Calculated properties

PbSn2Te2Se [C2] by PBE0+SOC (remark: doubtful: the cells may differ in a second way, such as a distortion that only some of them made, so their differences needn't come from the stated change) => calculated bandgap 0.92 eV
Cs₂PtCl₂Br₂ [Pmm2, orthorhombic], ε_biax = -3% in the (001) plane, all other strains zero by DFT (PBEsol) => calculated bandgap 1.82 eV
calcium indate [Fd3̄m, cubic] by HSE06 hybrid DFT => calculated bandgap 3.56 eV [expt.: CaIn2O4 (orthorhombic, Pnma): band gap = 3.88 eV (powder, diffuse reflectance)]
YZnSn2 [P4/nmm], +1% biaxial strain in the (001) plane, other dimensions held by HSE06 hybrid DFT => calculated bandgap 0.00 eV
TePCl [P3m1] by HISS+SOC => calculated bandgap 1.82 eV
Ta₄NbCN₄ [P3m1, trigonal] by DFT (PBEsol) => calculated bandgap 0.00 eV
AlBNP [Pmm2], -3% biaxial strain in the (010) plane, other dimensions held by r2SCAN meta-GGA => calculated bandgap 0.00 eV
Ti2TaMoSi4 [Pmm2] by HSE06 hybrid DFT => calculated bandgap 0.00 eV
CaLaGa₄ [Imm2, orthorhombic] by r2SCAN+SOC => calculated bandgap 0.00 eV
Ti₃VCN₃ [R3m, rhombohedral] by HSEsol => calculated bandgap 0.00 eV
B₂NP [R3m, rhombohedral], +4.5% isotropic strain within the (101̄0) plane by HSE06 hybrid DFT => calculated bandgap 0.64 eV
BaPtSeO₆ [P312, trigonal], constrained to the BaPtTeO₆ lattice by HSE06 hybrid DFT => calculated bandgap 3.34 eV
GaAl₄Sb₃As₂ [R3m, rhombohedral] by DFT (PBEsol) => calculated bandgap 0.00 eV
K₂LiAs [R3m, rhombohedral], constrained to the K₂LiP lattice by WC => calculated bandgap 0.35 eV
Ti₂Ge₅C₇ [R3m, rhombohedral], -2.4% isotropic strain within the (0001) plane by r2SCAN0 => calculated bandgap 1.90 eV
Ga₂TeS₂ [I4₁md, tetragonal] by WC => calculated bandgap 2.06 eV
Ti₄GaGe [P6̄m2, hexagonal] by HLE17 => calculated bandgap 0.00 eV
WFe₂Ni [P4/mmm, tetragonal], under 2.5 GPa pressure by LDA (VWN) => calculated bandgap 0.00 eV
La₃YO₆ [P3m1, trigonal] by DD-r2SCANH => calculated bandgap 6.29 eV
Ag₄Au₂TaNbS₈ [P4̄m2, tetragonal] by DD-RSH-CAM => calculated bandgap 2.90 eV
Zr5TiSn2 [I4/mmm] by HSE12s => calculated bandgap 0.00 eV
ScPtPdIn [F4̄3m, cubic], -1.2% isotropic strain within the (111) plane by mBEEF => calculated bandgap 0.00 eV
LiCu2Si [Fm-3m] by DFT-LDA => calculated bandgap 0.00 eV
RbSrSbCl₆ [P312, trigonal], constrained to the RbCaSbCl₆ lattice by r2SCAN0 => calculated bandgap 5.28 eV
Cu₂HgZrSe₂Te₂ [Fmm2, orthorhombic], ε_biax = +2% in the (100) plane, all other strains zero by Hartree-Fock => calculated bandgap 6.69 eV
zinc germanium nitride [R3̄m, rhombohedral], +1% isotropic strain within the (101̄0) plane by HSE06 hybrid DFT => calculated bandgap 1.90 eV [expt.: unstrained ZnGeN2 (Pna21): band gap = 3.4 eV (photoluminescence)]
Rb₂Li₂PtO₄ [C2/m, monoclinic] by HSE06 hybrid DFT => calculated bandgap 2.84 eV
zinc-blende BeS [F-43m] by M06-SX => calculated bandgap 4.19 eV [expt.: band gap = 5.5 eV]
Zr₅Ru [Cmmm, orthorhombic], constrained to the Nb₅Ru lattice by HSE06 hybrid DFT => calculated bandgap 0.00 eV
Ba₂GaNbO₆ [Fm3̄m, cubic] by HSE06 hybrid DFT => calculated bandgap 4.82 eV
MgRuGa [Pmmm, orthorhombic], +1.6% isotropic strain within the (100) plane by vdW-DF-C09 => calculated bandgap 0.00 eV
AgAu2TlTiS4 [P-42m] by GW (G₀W₀@r2SCAN) => calculated bandgap 1.75 eV